In experiments on unstrained ZrSiO4 (zircon, tetragonal, I41/amd), the highest zone-centre phonon is 1008 cm⁻¹ (Raman spectroscopy). PBE predicts that orthorhombic ZrSiO4 (space group Cmmm) (on the lattice of TiSiO4) (remark: without LO-TO splitting) has a highest zone-center phonon frequency of 958 cm⁻¹.
PBEsol gives hexagonal Bi2GaInSe6 (space group P-6m2) a density of 6.362 g/cm³, a mean distance to the nearest neighbour of 2.673 Å, a lattice constant a of 4.453 Å, a lattice constant c of 16.36 Å and a mean distance from the Se site to its first shell of neighbours of 2.734 Å.
PBEsol predicts that Sc2MnBiO6 (space group R3) has a net magnetic moment of 0.40 μB per atom.
PBEsol predicts that Fe2CoNi (space group P4/mmm) (+1% biaxial strain in the (001) plane) has a volume of 11.0 Å³ per atom.
PBE predicts that hexagonal SrFe3NiB (space group P6/mmm) has a volume of 13.8 Å³ per atom.
Measurements on unstrained LiGaO2 (orthorhombic, Pna21) find a band gap of 5.6 eV. PBE0@PBE gives alpha-LiGaO2 (-1.5% uniaxial strain along [0001], other dimensions held) a calculated band gap of 6.50 eV.
PBEsol gives rhombohedral Li7TaO6 (space group R3) a density of 4.204 g/cm³, a mean distance to the nearest neighbour of 1.919 Å, a lattice constant a of 5.532 Å, a lattice constant c of 14.56 Å and a mean distance from the Ta site to its 6 nearest neighbours of 2.008 Å.
SevenNet-0 (machine-learned potential) gives WSnGe2O8 (space group P2/m) a bulk modulus of 205 GPa.
PBEsol+D3 gives Ga3AlP2As2 (space group Amm2) a volume of 21.5 Å³ per atom.
PET-MAD-S 1.6 (machine-learned potential) gives vacancy-ordered double perovskite Cs2TeCl6 (space group Fm-3m) (-1.5% uniaxial strain along [110]) an energy relative to the unstrained cell of 0.442 meV/atom and a uniaxial stress, positive in tension of -0.287 GPa.
PBEsol gives orthorhombic HfVN2 (space group Imm2) (on the lattice of NbVN2) a density of states within about 0.2 eV of the Fermi level of 0.614 states/eV per atom, a mean Fermi velocity of 2.192 10⁵ m/s, a spin polarisation near the Fermi level of -7.19 % and a largest spin moment on one atom of 0.249 μB.
PET-OMat-S (machine-learned potential) predicts that orthorhombic ZrCr2Nb2N5 (space group Imm2) (remark: not the ground state; without LO-TO splitting) has a highest zone-center phonon frequency of 568 cm⁻¹.
PBE gives orthorhombic GeSi3O8 (space group Pmmm) a mean electron effective mass of 0.41 electron masses.
HSE06@PBE predicts that orthorhombic AlTaO4 (space group Cmmm) has a calculated band gap of 3.74 eV.
PBE gives tetragonal HfNb4N5 (space group I4/mmm) (at 12 GPa) a volume of 10.6 Å³ per atom.
PBE0@PBE gives a two-dimensional (2D) nanosheet of MoO2 an ionization potential of 7.30 eV.
RPBE gives B2 TaRu (space group Pm-3m) a density of states within about 0.2 eV of the Fermi level of 1.582 states/eV per atom and a mean Fermi velocity of 3.282 10⁵ m/s.
LDA (VWN) gives cubic AgNi2Sn (space group Fm-3m) a calculated band gap of 0.00 eV.
LDA predicts that orthorhombic ScHO2 (space group Cmc2_1) (at 2 GPa) (remark: doubtful) has a hole mass (harmonic mean over directions) of 1.087 m_e.
MACE-MPA-0 (machine-learned potential) predicts that tetragonal NbZrO4 (space group P4/nbm) has a volume of 11.5 Å³ per atom.
PBE predicts that cubic AgInFe4O8 (space group F-43m) (remark: not the ground state; doubtful) has a largest spin moment on one atom of 3.708 μB.
PBE predicts that orthorhombic WPtPd (space group Imm2) (-3.6% biaxial strain in the (001) plane, other dimensions held) has a density of states within about 0.2 eV of the Fermi level of 0.520 states/eV per atom and a mean Fermi velocity of 5.424 10⁵ m/s.
PBEsol predicts that rock-salt SiC has a density of states within about 0.2 eV of the Fermi level of 0.137 states/eV per atom and a mean Fermi velocity of 5.075 10⁵ m/s.
WC predicts that CaCu5-type YNi5 (+3% biaxial strain in the (0001) plane) has a net magnetic moment of 0.20 μB per atom.
PET-OMAD-S (machine-learned potential) predicts that monoclinic MgCu2SnSe4 (space group C2/m) (remark: doubtful: it relaxed to a cell whose proportions differ from the given one's by over 8%) has a formation energy of -0.42 eV per atom.
PBE+D3(BJ) predicts that a two-dimensional (2D) nanosheet of SnGeO4 has a lowest optical phonon at the zone centre (negative if imaginary) of 114.5 cm⁻¹.
SevenNet-l3i5 (machine-learned potential) predicts that Pb2GeSn (space group P3m1) has a bulk modulus of 42 GPa.
r²SCAN predicts that trigonal Al2PSb (space group P3m1) (-0.5% uniaxial strain along [11-20]) has a lowest optical phonon at the zone centre (negative if imaginary) of 76.05 cm⁻¹.
PBEsol gives monoclinic InGaAl2O6 (space group Cm) a mean electron effective mass of 0.29 electron masses.
PBE gives tetragonal NdNi2Sn2 (space group P4/nmm) (remark: 4f levels left out) a calculated gap between filled and empty bands at the mesh's k-points, which can be wider than the band gap (0 if under 0.1 eV) of 0.00 eV.
PBEsol predicts that HfZrO4 (space group Cmmm) (+3% biaxial strain in the (001) plane, other dimensions held) has an energy relative to the unstrained cell of 28.81 meV/atom and a mean in-plane stress, positive in tension of 11.78 GPa.
Measurements on TaC (Fm-3m) find a volume of 11.04 Å³/atom (diffraction). MACE-MPA-0 (machine-learned potential) predicts that WC-type TaC (space group P-6m2) has a volume of 11.6 Å³ per atom.